Calculated properties

Calculations on CdS [R3m, #160] with r2SCAN yield a calculated minimum direct band gap of 1.585 eV. As measured, CdS (P63mc) has a band gap of 2.42 eV.
Calculations on the point defect O_N (site 3 of 3) in Ti4CrN5 [R-3m, #166] (20% O doping) with LDA yield an electronic density of states near the Fermi level (within about 0.4 eV) of 0.539 states/eV per atom, a spin polarisation near the Fermi level of 15.44 %, a total magnetic moment per cell of 2.547 Bohr magnetons and a largest single-site spin moment (m_max) of 2.333 Bohr magnetons.